Q: What does BLYP give for wolframite-type FeWO₄ (+1.6% uniaxial deformation along [001])?
A: The total magnetic moment per atom is 0.7 μB/atom.

Q: What does PET-OMat-S (machine-learned potential) give for Ba₂HfO₄ (I4/mmm) (-2% uniaxial deformation along [001]) (remark: without LO-TO splitting)?
A: The highest phonon wavenumber at q = 0 (without LO–TO splitting) is 560 cm-1.

Task: estimate the GFN1-xTB (tight binding) result for rutile (TiO₂) (under biaxial strain of -3% in the (001) plane, other dimensions fixed).
Answer: calculated direct band gap 1.430 eV
When unstrained TiO2 (rutile, P42/mnm) is measured, the smallest direct gap is 3.2 eV.

Q: What does WC give for TlCu₄S₃ (P4/mmm) (remark: doubtful: it includes the strain energy of another functional's geometry)?
A: The ΔE_f is -0.2 eV/atom.

Q: What does DFT-PBE give for CoPt₂Si₆ (Immm)?
A: The volume is 15 Å^3/atom.

Q: What does MACE-MPA-0 (machine-learned potential) give for Y₂Si₃O₉ (P6₃/mcm)?
A: The G_H is 41.52 GPa, the Hill-averaged Young's modulus is 112.0 GPa, the Poisson's ratio (Voigt–Reuss–Hill average) is 0.349, the longitudinal sound speed in the polycrystalline material is 7.120 km/s, the polycrystalline shear wave velocity is 3.433 km/s and the Debye temperature from elastic constants is 480.5 K.

Q: What does DFT-r2SCAN give for TaAs (P6̄2m)?
A: The density of states within about 0.2 eV of the Fermi energy is 0.344 states/eV per atom.

Q: What does DFT-PBE give for Na₂HgO₂ (I4/mmm) (under biaxial strain of +2.4% in the (001) plane, other dimensions fixed) (remark: doubtful)?
A: The hole effective mass (harmonic mean over directions) is 1.961 m₀.

Task: estimate the MACE-MPA-0 (machine-learned potential) result for AuIn4 (Ccce) (-0.75% biaxial strain in the (001) plane).
Answer: total energy per atom referenced to zero strain 0.408 meV per atom and average in-plane stress (tensile positive) -0.341 GPa

Q: What does DFT-PBEsol give for ZrPtGe (F-43m) (at 2 GPa)?
A: The lowest q = 0 optical phonon frequency ν_opt (minus sign if imaginary) is 181.8 cm-1 and the mean high-frequency relative permittivity is 17.05.

Q: What does DFT (LDA) give for SnSi₂CGe₂ (P3m1) (-2% (0001) biaxial strain)?
A: The total energy per atom referenced to zero strain is 11.34 meV per atom and the average in-plane stress (tensile positive) is -5.038 GPa.

Q: What does PET-OMat-S (machine-learned potential) give for Co₃Cu (P3̄m1) (-0.75% (112̄0) biaxial strain)?
A: The total energy per atom referenced to zero strain is 1.186 meV per atom and the average in-plane stress (tensile positive) is -2.284 GPa.

Q: What does MACE-MPA-0 (machine-learned potential) give for Sn₃SiO₈ (R3̄) (remark: without LO-TO splitting)?
A: The highest phonon wavenumber at q = 0 (without LO–TO splitting) is 708 cm-1.

Task: estimate the PET-MAD-S 1.6 (machine-learned potential) result for NbP (P6̄m2) (+1.5% (0001) biaxial strain).
Answer: volume 16 Å^3/atom

Task: estimate the DFT-PBE result for SrHg (Pm3̄m).
Answer: density of states within about 0.2 eV of the Fermi energy 0.659 states/eV per atom, mean Fermi velocity ⟨v_F⟩ 6.135 10⁵ m/s, G_H 15.13 GPa, Hill-averaged Young's modulus 38.40 GPa, C11 44.16 GPa and C12 19.42 GPa

Q: What does LAK give for InBN₂ (P3m1)?
A: The hole effective mass (harmonic mean over directions) is 0.469 m₀.

Task: estimate the DFT-PBE result for alpha-MnTe.
Answer: lattice constant a 4.109 Å, c-axis length 6.448 Å, density 6.431 g cm⁻³ and average nearest-neighbor distance ⟨d_NN⟩ 2.868 Å
As measured, it has a = 4.12, c = 6.7 Å (NiAs type, composition may deviate from nominal) and a density of 6.062 g/cm³ (α, NiAs type, 298 K, X-ray unit cell volume).

Q: What does DFT-PBEsol give for ZnS (P6₃mc) (+2% (0001) biaxial strain)?
A: The CBM effective mass is 0.16 m₀.
As measured, unstrained ZnS (phase not stated) has an electron mass of 0.28 m_e (at Γ).

Task: estimate the PET-OMat-S (machine-learned potential) result for Fe₄Co₃Pt (P4/mmm).
Answer: C44 114.1 GPa

Task: estimate the DFT-r2SCAN result for InAl2As3 (P3m1).
Answer: calculated band gap 1.4 eV

Task: estimate the DFT-PBE result for merenskyite (PdTe₂) (under biaxial strain of -3% in the (0001) plane, other dimensions fixed).
Answer: lowest q = 0 optical phonon frequency ν_opt (minus sign if imaginary) 85.25 cm-1

Task: estimate the HSE06@PBE result for CaI₂ (Pnnm).
Answer: calculated direct band gap 4.627 eV

Q: What does PBE+U give for Fe3SbO4F3 (R32)?
A: The volume is 22 Å^3/atom.

Task: estimate the DFT-r2SCAN result for HfTa₂ (Fd3̄m).
Answer: lowest q = 0 optical phonon frequency ν_opt (minus sign if imaginary) -53.89 cm-1

Q: What does DFT-PBE give for Pd₂Na (P6₃/mmc)?
A: The volume is 18 Å^3/atom.

Task: estimate the Stillinger-Weber (force field) result for Cd₂Zn₆S₆TeSe (Pm) (+1% (100) biaxial strain).
Answer: volume 23 Å^3/atom

Q: What does DFT-PBEsol give for cubic perovskite SrNbO3 (Pm-3m)?
A: The density is 5.848 g cm⁻³, the average nearest-neighbor distance ⟨d_NN⟩ is 2.176 Å, the lattice constant a is 4.018 Å and the mean distance between the niobium site and the 6 closest atoms is 2.009 Å.
When SrNbO3 (Pm-3m) is measured, a = 4.02 Å (cubic perovskite).

Task: estimate the DFT-PBEsol result for MnZnTe₂ (P4̄m2).
Answer: CBM effective mass 0.66 m₀

Task: estimate the DFT-HSE06 result for InP.
Answer: calculated band gap 1.0 eV
Experiment gives it a band gap of 1.35 eV (cubic (-43m)).

Task: estimate the DFT-PBE result for YSc₂In₃N₆ (Cm) (under biaxial strain of +2.4% in the (001) plane, other dimensions fixed) (remark: doubtful).
Answer: hole effective mass (harmonic mean over directions) 0.840 m₀

Task: estimate the CHGNet 0.3.0 (machine-learned potential) result for L10 FePt (P4/mmm) (at 20 GPa).
Answer: volume 12 Å^3/atom
Experiment gives FePt (P4/mmm) at ambient pressure a volume of 13.80 Å³/atom (diffraction).

Task: estimate the DFT-r2SCAN result for CuCoV₂O₇ (C2).
Answer: maximum local spin moment 2.650 Bohr magnetons